{"formula": "TiWC₂", "sg": "P6₃/mmc", "xc": "DFT-r2SCAN", "volume [Å³/atom]": 11}
{"formula": "AgMnRuBr₆", "sg": "P312", "xc": "r²SCAN+U+rVV10", "volume [Å³/atom]": 26}
{"formula": "Ca₂BN₂Cl", "sg": "R3̄m", "xc": "DFT-HSE06", "volume [Å³/atom]": 18, "measured": "Ca2BN2Cl (Pnma): volume = 16.94 Å³/atom (diffraction)"}
{"formula": "Lu₃Y₂P₄", "sg": "P3̄m1", "xc": "DFT-PBE", "volume [Å³/atom]": 23}
{"formula": "tripotassium hexafluorocobaltate (K₃CoF₆)", "sg": "C2/m", "xc": "r²SCAN+U", "volume [Å³/atom]": 17}
{"formula": "LiCr2Te4", "sg": "C2/m", "xc": "DFT-PBE", "volume [Å³/atom]": 25}
{"formula": "Ba2OBr2", "sg": "Ibam", "xc": "DFT-r2SCAN", "volume [Å³/atom]": 32}
{"formula": "NaPtTaTe₃", "sg": "P2₁/m", "xc": "DFT-r2SCAN", "volume [Å³/atom]": 26}
{"formula": "CsCuZrTeSe₂", "sg": "Cmcm", "xc": "r²SCAN+rVV10", "volume [Å³/atom]": 29}
{"formula": "PbBi2TiO6", "sg": "Cmc21", "xc": "DFT-r2SCAN", "volume [Å³/atom]": 16}
{"formula": "Mg₂H(BH₄)₃", "sg": "C2", "xc": "DFT-r2SCAN", "volume [Å³/atom]": 15}
{"formula": "CuGaF₆", "sg": "P4₂nm", "xc": "DFT-r2SCAN", "volume [Å³/atom]": 11}
{"formula": "Mo₂I₃Cl₃", "sg": "Cc", "xc": "DFT-r2SCAN", "volume [Å³/atom]": 32}
{"formula": "BeAlMoO₄", "sg": "Pnma", "xc": "r²SCAN+U", "volume [Å³/atom]": 10}
{"formula": "ZrPdAuIn", "sg": "F4̄3m", "xc": "DFT-r2SCAN", "volume [Å³/atom]": 19}
{"formula": "CdMo₆S₈", "sg": "P1̄", "xc": "DFT-r2SCAN", "volume [Å³/atom]": 20}
{"formula": "MoReO₆", "sg": "P4/nmm", "xc": "r²SCAN+U", "volume [Å³/atom]": 13}
{"formula": "Ca4Co3O9", "sg": "P1", "xc": "r²SCAN+U", "volume [Å³/atom]": 11}
{"formula": "RbCr₂SbTe₂", "sg": "P6̄m2", "xc": "r²SCAN+rVV10", "volume [Å³/atom]": 27}
{"formula": "Th(PO₄)Cl", "sg": "Pbcm", "xc": "r²SCAN+rVV10", "volume [Å³/atom]": 18}
{"formula": "ZnMn₂MoO₆", "sg": "R3", "xc": "r²SCAN+U", "volume [Å³/atom]": 11}
{"formula": "Nb₂F₉", "sg": "C2", "xc": "DFT-r2SCAN", "volume [Å³/atom]": 16}
{"formula": "MgPt(CN)2", "sg": "Immm", "xc": "DFT-r2SCAN", "volume [Å³/atom]": 14}
{"formula": "Gd₂MnTe₄", "sg": "Fd3̄m", "xc": "DFT-r2SCAN", "volume [Å³/atom]": 35}